DFT results

InTe (indium monotelluride), 2D form, in-plane ε$_{xx}$ = ε$_{yy}$ = +2% by PET-OMat-S (machine-learned potential) (remark: without LO-TO splitting) -> highest phonon wavenumber at q = 0 (without LO–TO splitting) 187 cm-1
InScO$_3$ [P3m1, trigonal] by MACE-MPA-0+D3(BJ) (machine-learned potential) (remark: without LO-TO splitting) -> highest phonon wavenumber at q = 0 (without LO–TO splitting) 623 cm-1
CdSnSeTe [R3m, rhombohedral] by PET-OMat-S (machine-learned potential) (remark: without LO-TO splitting) -> highest phonon wavenumber at q = 0 (without LO–TO splitting) 144 cm-1
Cu3Au-type Pt$_3$Sn by PBEsol (remark: without LO-TO splitting) -> highest phonon wavenumber at q = 0 (without LO–TO splitting) 176 cm-1
Li$_7$Au$_2$N$_3$ [R$\bar{3}$m, rhombohedral] by PBE (remark: without LO-TO splitting) -> highest phonon wavenumber at q = 0 (without LO–TO splitting) 745 cm-1
HfZr$_3$N$_4$ [C2/m, monoclinic] by SevenNet-0 (machine-learned potential) (remark: without LO-TO splitting) -> highest phonon wavenumber at q = 0 (without LO–TO splitting) 476 cm-1
PtNi$_3$Sn$_2$Si$_2$ [Pm, monoclinic] by SevenNet-l3i5 (machine-learned potential) (remark: without LO-TO splitting) -> highest phonon wavenumber at q = 0 (without LO–TO splitting) 384 cm-1
RhO2, sheet, +1% biaxial strain in its plane by PBEsol (remark: without LO-TO splitting) -> highest phonon wavenumber at q = 0 (without LO–TO splitting) 545 cm-1
AgTe [F$\bar{4}$3m, cubic] by PET-OMat-S (machine-learned potential) (remark: without LO-TO splitting) -> highest phonon wavenumber at q = 0 (without LO–TO splitting) 139 cm-1
rutile germanium dioxide [P4$_2$/mnm, tetragonal], +2.25% biaxial strain parallel to (001) by PBE (remark: without LO-TO splitting) -> highest phonon wavenumber at q = 0 (without LO–TO splitting) 751 cm-1 [observed: unstrained GeO2 (rutile, P42/mnm): highest zone-centre phonon = 870 cm⁻¹ (single crystal, B2g, Raman)]
InI$_3$ (indium(III) iodide), 2D form by r2SCAN (remark: without LO-TO splitting) -> highest phonon wavenumber at q = 0 (without LO–TO splitting) 175 cm-1
Ba$_2$ScTaO$_6$ [Pmm2, orthorhombic], -3% biaxial strain parallel to (010) by PBEsol (remark: without LO-TO splitting) -> highest phonon wavenumber at q = 0 (without LO–TO splitting) 710 cm-1
SiGe [P3m1], +0.8% biaxial strain in the (0001) plane by Tersoff (force field) (remark: without LO-TO splitting) -> highest phonon wavenumber at q = 0 (without LO–TO splitting) 499 cm-1 [observed: Si0.5Ge0.5 (diamond-type random alloy, Fd-3m): highest zone-centre phonon = 490 cm⁻¹ (film, 300 K, Raman scattering)]
Ca$_2$Hf$_2$SiCl$_5$ [Immm, orthorhombic] by vdW-DF2 (remark: without LO-TO splitting) -> highest phonon wavenumber at q = 0 (without LO–TO splitting) 432 cm-1
WMo$_2$N$_3$ [Cm, monoclinic] by PET-MAD-S 1.6 (machine-learned potential) (remark: without LO-TO splitting) -> highest phonon wavenumber at q = 0 (without LO–TO splitting) 613 cm-1
AlB2-type scandium diboride [P6/mmm, hexagonal] by PBEsol (remark: without LO-TO splitting) -> highest phonon wavenumber at q = 0 (without LO–TO splitting) 779 cm-1
AgLi$_7$O$_4$ [R$\bar{3}$m, rhombohedral] by MACE-MPA-0 (machine-learned potential) (remark: without LO-TO splitting) -> highest phonon wavenumber at q = 0 (without LO–TO splitting) 796 cm-1
NbRuSb [F$\bar{4}$3m, cubic], at the lattice parameters of NbCoSb by LDA (remark: without LO-TO splitting) -> highest phonon wavenumber at q = 0 (without LO–TO splitting) 298 cm-1
SnS$_2$ (tin disulfide), 2D form, in-plane ε$_{xx}$ = ε$_{yy}$ = +0.75% by LDA (remark: without LO-TO splitting) -> highest phonon wavenumber at q = 0 (without LO–TO splitting) 355 cm-1
CdI2-type magnesium bromide, +0.5% biaxial strain parallel to (0001) by PBE+D3(BJ) (remark: without LO-TO splitting) -> highest phonon wavenumber at q = 0 (without LO–TO splitting) 299 cm-1
RbAgF3 [Pm-3m], -0.5% uniaxial strain along [111] by r2SCAN (remark: without LO-TO splitting) -> highest phonon wavenumber at q = 0 (without LO–TO splitting) 442 cm-1 [observed: unstrained RbAgF3 (tetragonal distorted perovskite, I4/mcm): highest zone-centre phonon = 477 cm⁻¹ (powder, 300 K, Raman)]
Al$_4$P$_3$As [Amm2, orthorhombic], +2% (001) biaxial strain, out-of-plane dimension fixed by PBE (remark: without LO-TO splitting) -> highest phonon wavenumber at q = 0 (without LO–TO splitting) 397 cm-1
ZrO$_2$ (zirconia) [I4$_1$/amd, tetragonal], at the lattice parameters of TiO$_2$ by rev-vdW-DF2 (remark: without LO-TO splitting) -> highest phonon wavenumber at q = 0 (without LO–TO splitting) 880 cm-1 [observed: unstrained ZrO2 (monoclinic, P21/c): highest zone-centre phonon = 753 cm⁻¹ (powder, Raman spectroscopy)]
Ni12LiAl3 [P4/mmm] by PET-OMat-S (machine-learned potential) (remark: without LO-TO splitting) -> highest phonon wavenumber at q = 0 (without LO–TO splitting) 472 cm-1
zinc-blende CdTe [F-43m], -1% biaxial strain in the (111) plane by CHGNet 0.3.0+D3(BJ) (machine-learned potential) (remark: without LO-TO splitting) -> highest phonon wavenumber at q = 0 (without LO–TO splitting) 118 cm-1 [observed: unstrained CdTe (F-43m): highest zone-centre phonon = 141 cm⁻¹ (Raman scattering)]
BiRuO$_3$ [R3c, rhombohedral] by PBE (remark: without LO-TO splitting) -> highest phonon wavenumber at q = 0 (without LO–TO splitting) 522 cm-1
NbAs (niobium arsenide) [I4$_1$md, tetragonal], ε_[001] = +3.6%, uniaxial by SevenNet-l3i5 (machine-learned potential) (remark: without LO-TO splitting) -> highest phonon wavenumber at q = 0 (without LO–TO splitting) 238 cm-1 [observed: unstrained NbAs (body-centred tetragonal, non-centrosymmetric (C4v), I41md): highest zone-centre phonon = 275 cm⁻¹ (single crystal, 300 K, Raman spectroscopy)]
TaTe$_4$ (tantalum tetratelluride) [P4/mcc, tetragonal], -1.2% biaxial strain parallel to (001) by PET-MAD-S 1.6 (machine-learned potential) (remark: without LO-TO splitting) -> highest phonon wavenumber at q = 0 (without LO–TO splitting) 167 cm-1
NiNb$_2$O$_6$ (nickel niobate) [P$\bar{1}$, triclinic] by PET-OMat-S (machine-learned potential) (remark: without LO-TO splitting) -> highest phonon wavenumber at q = 0 (without LO–TO splitting) 938 cm-1 [observed: NiNb2O6 (columbite, orthorhombic, Pbcn): highest zone-centre phonon = 882 cm⁻¹ (powder, 300 K, micro-Raman)]
LaAs (lanthanum arsenide) [Fm$\bar{3}$m, cubic], at the lattice parameters of LaP by PET-OMAD-S (machine-learned potential) (remark: without LO-TO splitting) -> highest phonon wavenumber at q = 0 (without LO–TO splitting) 125 cm-1
GaAlSb$_2$ [R3m, rhombohedral], ε_[0001] = -1.5%, uniaxial by SevenNet-l3i5 (machine-learned potential) (remark: without LO-TO splitting) -> highest phonon wavenumber at q = 0 (without LO–TO splitting) 268 cm-1
Fe$_2$PtPd$_2$Ni$_3$ [Pmm2, orthorhombic] by PET-OMat-S (machine-learned potential) (remark: without LO-TO splitting) -> highest phonon wavenumber at q = 0 (without LO–TO splitting) 244 cm-1